Computed values

With PBE, we obtain for Ga$_2$AlAs$_3$ [#156] (P3m1-ordered, unlike-pair fraction 33%) an average volume per atom of 24 Å3/atom.
With PBEsol, we obtain for GaAlP$_2$ [#31] (ε$_{biax}$ = +3% in the (001) plane, all other strains zero) a static dielectric constant ε$_0$ of 12.
Calculations on InGaN$_2$ [#156] with GW (G0W0 from PBE) yield a calculated lowest direct band-gap energy E$_{dir}$ of 0.605 eV. As measured, In0.5Ga0.5N (alloy, wurtzite, P63mc) has a band gap of 1.75 eV (film, 295 K, optical absorption).
Calculations on YScInN$_3$ [#156] with PET-OMat-S (machine-learned potential) (remark: without LO-TO splitting) yield a highest Γ-point phonon frequency of 574 cm-1.
With LDA, we obtain for Pb$_2$AlNbO$_6$ [#25] a lattice constant a of 3.902 Å, a b lattice parameter of 7.737 Å, a length of lattice vector c of 3.935 Å, a calculated density of 8.811 g/cm3, a nearest-neighbor distance averaged over all atoms of 2.030 Å and a shortest bond length from Al to its first coordination sphere of 1.903 Å.
Calculations on SbB$_2$N$_3$ [#36] with r²SCAN yield a calculated VBM–CBM gap of 0.0 eV.
With HSE06@PBE, we obtain for AlBP$_2$ [#156] (-2% biaxial strain parallel to (0001)) a calculated lowest direct band-gap energy E$_{dir}$ of 1.943 eV.
Calculations on W$_4$MoC$_5$ [#8] with PBEsol yield a mean density of states in a window of roughly ±0.2 eV centred on E$_F$ of 0.161 states/eV per atom.
With PBEsol, we obtain for Au$_2$CuSn$_3$ [#12] (-1% strain applied along the [010] axis) a mean density of states in a window of roughly ±0.4 eV centred on E$_F$ of 0.357 states/eV per atom and an applied uniaxial stress (σ > 0 for tension) of -0.326 GPa.
Calculations on InGaAlP$_3$ [#44] with MACE-MPA-0 (machine-learned potential) yield a shear modulus (VRH average) of 39.67 GPa, a Hill Young's modulus E$_H$ of 102.6 GPa, a Poisson's ratio (Hill) of 0.293, an empirical Vickers hardness estimate of 5.989 GPa, an isotropic aggregate V$_P$ of 6.040 km/s and a polycrystalline transverse sound velocity of 3.266 km/s.
Calculations on CoNi$_4$Si$_{10}$ [#139] (-0.5% biaxial strain parallel to (001)) with MACE-MPA-0 (machine-learned potential) yield an average volume per atom of 13 Å3/atom.
With MACE-MPA-0+D3(BJ) (machine-learned potential), we obtain for MgZn$_3$O$_4$ [#156] (-0.75% biaxial strain parallel to (10-10)) an E$_{strained}$ − E$_{unstrained}$ of 0.744 meV/atom and a mean in-plane stress (negative in compression) of -1.313 GPa.
Calculations on Ni3Al5 [P4/mmm] (+2% biaxial strain in the (001) plane) with PBEsol yield an average volume per atom of 13 Å3/atom.
Calculations on NaAlTe$_2$ [#140] with HSE06@PBE yield a calculated lowest direct band-gap energy E$_{dir}$ of 1.937 eV.
Calculations on La$_3$V$_5$SiO$_{14}$ [#1] with r²SCAN yield a calculated E$_{CBM}$ − E$_{VBM}$ over the mesh k-points only (may exceed the true E$_g$, taken as 0 if below 0.1 eV) of 0.52 eV.
With PBE0@PBE, we obtain for HfSi$_3$O$_8$ [#10] a calculated lowest direct band-gap energy E$_{dir}$ of 4.458 eV.
Calculations on Ta$_2$WMoSi$_8$ [#35] with SCAN yield an average volume per atom of 14 Å3/atom.
With r²SCAN, we obtain for γ-In2S3 [P-3m1] a calculated VBM–CBM gap of 0.8 eV. Experimentally, In2S3 (γ, P-3m1) has an optical gap of 1.88 eV (300 K, As-doped, absorption).
With PBE, we obtain for Y$_2$GaBN$_4$ [#156] (at 3 GPa) a CBM effective mass of 0.16 m0.
Calculations on a 2D slab of W$_2$MoS$_3$Se$_3$ with PBEsol (remark: doubtful) yield an EA of 3.6 eV.
Calculations on YAuOS [P3m1] with SevenNet-l3i5 (machine-learned potential) yield an average volume per atom of 24 Å3/atom.
With SevenNet-0 (machine-learned potential), we obtain for Rb2PbZnBr6 [P4/mmm] (at 1.5 GPa) an average volume per atom of 35 Å3/atom.
Calculations on zinc blende gallium arsenide [#216] (ε$_{biax}$ = +1.5% in the (110) plane, all other strains zero) with PBE yield a lowest zone-center optical phonon frequency (negative if imaginary) of 240.4 cm-1.
Calculations on Ga$_5$Al$_3$Se$_8$ [#156] with r²SCAN yield a hole effective mass (harmonic mean over directions) of 0.382 m0.
With PBEsol, we obtain for perovskite KZnF3 [Pm-3m] a CBM effective mass of 0.44 m0.
With PET-OMat-S (machine-learned potential), we obtain for SrCuHfO4 [I4mm] (at 7.5 GPa) an average volume per atom of 12 Å3/atom.
Calculations on a 2D slab of tungsten ditelluride (in-plane ε$_{xx}$ = ε$_{yy}$ = -1%) with PBEsol (remark: without LO-TO splitting) yield a highest Γ-point phonon frequency of 250 cm-1.
With r²SCAN, we obtain for AgCu$_6$In$_5$ [#156] (at 4 GPa) a lattice constant a of 3.018 Å, a length of lattice vector c of 25.66 Å, a calculated density of 8.723 g/cm3, a nearest-neighbor distance averaged over all atoms of 2.597 Å, a shortest bond length from Ag to its first coordination sphere of 2.647 Å and a maximum first-shell Ag–neighbour separation r$_{max}$ of 3.018 Å.
With PBE+D3(BJ), we obtain for InGaSe2 [P-3m1] a lattice constant a of 3.894 Å, a length of lattice vector c of 16.41 Å, a calculated density of 5.279 g/cm3 and a nearest-neighbor distance averaged over all atoms of 2.572 Å.
With rev-vdW-DF2, we obtain for GeSi3C3Sn [P3m1] (at 2 GPa) a relative volume change of -1.751 %.
With PBEsol, we obtain for SrCaF$_4$ [#166] (remark: without LO-TO splitting) a highest Γ-point phonon frequency of 324 cm-1.
With PBE, we obtain for greenockite (cadmium sulfide) (remark: doubtful) an average high-frequency dielectric constant of 6.191 and a directionally averaged long-wavelength refractive index of 2.488. Experimentally, CdS (P63mc) has an electronic permittivity of 5.31 (wurtzite) and a refractive index of 2.506 (wurtzite, at 589 nm, 293 K).